Formula	Symmetry	Method	Remark	Result	lab value
rhombohedral Ge2BiGaTe5	R3m, no. 160	r2SCAN+rVV10	doubtful: it includes the strain energy of another functional's geometry	formation energy per atom -0.13 eV atom⁻¹	-
monoclinic Al4Ni3	C2/m, no. 12	GGA-PBE	-	average volume per atom 14.5 Å3/atom	-
rutile germanium dioxide	-	GGA-PBE	-	a-axis lattice constant 4.480 Å; lattice parameter c 2.905 Å; theoretical density 5.959 g/cm^3; average nearest-neighbor distance ⟨d_NN⟩ 1.898 Å	a = 4.396 Å (298 K, X-ray powder diffraction), density = 6.239 g/cm³ (α, tetragonal, 293 K)
orthorhombic zirconium monosilicide	Cmcm, no. 63	GGA-PBEsol	-	theoretical density 4.933 g/cm^3; average nearest-neighbor distance ⟨d_NN⟩ 2.727 Å; a-axis lattice constant 3.687 Å; unit-cell parameter b 6.393 Å; lattice parameter c 6.814 Å; average of the 6 shortest interatomic distances from the Zr site 2.727 Å	a = 3.764, b = 9.917, c = 3.748 Å (diffraction, on the paper's own axes); ZrSi (phase not stated): density = 5.56 g/cm³ (X-ray)